## (101̄0) BiKS₂ surface [P3̄m1], 14.0 Å slab
HSE06 results
calculated lowest direct bandgap: 2.414 eV
observed: bulk BiKS2 (alloy, Fm-3m): band gap = 1.23 eV (diffuse reflectance)

## SbInSeTe2 [R3m]
GLLB-SC results
calculated lowest direct bandgap: 0.567 eV

## (010) AgBaF₅ surface [P1̄], 13.5 Å slab
HISS results
calculated lowest direct bandgap: 4.004 eV

## (010) CdHgMgS₃ surface [Imm2], 4.1 Å slab
HSE06 results
calculated lowest direct bandgap: 2.837 eV

## (100) ordered Cd₀.₂Hg₀.₄Zn₀.₄Te surface [I4̄m2], 6.7 Å slab
HISS results
calculated lowest direct bandgap: 1.983 eV

## (112̄0) ordered ZnSe₀.₆Te₀.₄ surface [R3m], 8.2 Å slab
HSE06 results
calculated lowest direct bandgap: 2.644 eV

## (010) AuBaScSe₃ surface [P2₁/m], 4.1 Å slab
TASK results
calculated lowest direct bandgap: 2.625 eV

## GaPt₂SbTi₂ [I4̄2d]
HSE06 results
calculated lowest direct bandgap: 1.421 eV

## (010) Br₄HgTi₂ surface [C2/m], 8.6 Å slab
HISS results
calculated lowest direct bandgap: 1.272 eV

## (010) CdPb₃SSe₃ surface [Cm], 4.2 Å slab
HISS results
calculated lowest direct bandgap: 2.805 eV

## SSe₂Zn₃ [I4̄m2]
PBEsol results
calculated lowest direct bandgap: 1.442 eV

## (001) F₈SrY₂ surface [C2], 5.1 Å slab
HSE12 results
calculated lowest direct bandgap: 9.143 eV

## (010) ordered Cd₀.₄Hg₀.₆S₀.₆Se₀.₄ surface [Imm2], 8.5 Å slab
LDA results
calculated lowest direct bandgap: 0.805 eV

## S₅SnTeW₂ [Cm], nanosheet, 2-layer-thick film
HSE06 results
calculated lowest direct bandgap: 0.830 eV

## AgGaS₂ [Pmn2₁]
HSE06 results
calculated lowest direct bandgap: 0.869 eV
observed: AgGaS2 (I-42d): band gap = 2.6 eV

## HInKSb [R3m]
HSE06 results
calculated lowest direct bandgap: 1.438 eV

## (001) monoclinic NaS₂Sb surface, 8.5 Å slab
HSEsol results
calculated lowest direct bandgap: 1.317 eV
observed: NaS2Sb (alloy, Fm-3m): smallest direct gap = 2.0 eV (film, optical absorption)

## (100) CaCs₂I₄ surface [I4/mmm], 12.1 Å slab
HSE06 results
calculated lowest direct bandgap: 4.812 eV

## Ba2HfO4 [I4/mmm], (001) surface, 20.0 Å film
HSE06@PBE results
remark: doubtful: the cell, or its vacuum, may be too small for this result
calculated lowest direct bandgap: 4.223 eV

## As₂BaSe₆Te₂ [P1̄]
vdW-DF-cx results
calculated lowest direct bandgap: 0.857 eV

## HLuOSe [P2₁/m]
HSE06 results
calculated lowest direct bandgap: 3.793 eV

## WMoSSe3 [P2/m], sheet, 2 layers
r2SCAN+rVV10 results
calculated lowest direct bandgap: 1.544 eV

## Mg3Hg2Se5 [I-4m2]
MS1 results
calculated lowest direct bandgap: 0.866 eV

## (010) Mg₃SeTe₂ surface [Cc], 20.0 Å slab
LAK results
calculated lowest direct bandgap: 3.215 eV